InF3 [Pm-3m], -3.6% biaxial strain in the (001) plane, other dimensions held; HSE06@PBE; calculated min. direct gap 7.285 eV; vs experiment: unstrained InF3 (R-3c): band gap = 8.2 eV
2H-SnS2 [P-3m1], -2% uniaxial strain along [11-20]; HSE06@PBE; calculated min. direct gap 2.683 eV; vs experiment: unstrained SnS2 (CdI2 type, P-3m1): smallest direct gap = 2.88 eV (single crystal, forbidden direct transitions, optical absorption)
Sc2GaAlO6 [#146], +1.5% biaxial strain in the (0001) plane; MS2; calculated min. direct gap 4.942 eV
Tl2LiInCl6 [#164], at 2 GPa; DFT (LDA); calculated min. direct gap 2.970 eV
BiSbSeTe2, two-dimensional structure, +1% biaxial strain in its plane; HSEsol; calculated min. direct gap 1.388 eV
ZrTiO4 [Cmmm], +3% uniaxial strain along [001], other dimensions held; DFT (LDA); calculated min. direct gap 2.189 eV; vs experiment: unstrained ZrTiO4 (alloy, Pbcn): band gap = 3.65 eV (diffuse reflectance at room temperature)
Sc2CaSnO6 [#146]; DFT-HSE06; calculated min. direct gap 5.093 eV
InSe, two-dimensional structure, -1.5% biaxial strain in its plane; PBE+D3(BJ)+SOC; calculated min. direct gap 1.631 eV
Ge7Si5 [Cm], -2.4% biaxial strain in the (001) plane; HSE06@PBE; calculated min. direct gap 1.028 eV
o-HfO2 [#29]; LAK; calculated min. direct gap 5.376 eV; vs experiment: HfO2 (monoclinic, P21/c): smallest direct gap = 5.61 eV (powder, 300 K, diffuse reflectance)
SnSiGe2 [#115], -1% uniaxial strain along [100]; DFT-HSE06 (remark: doubtful: the step to a band edge, which was taken from another method's bands, may not hold here); calculated min. direct gap 0.841 eV
In4Te5O [#8]; PBE+D3(BJ); calculated min. direct gap 0.686 eV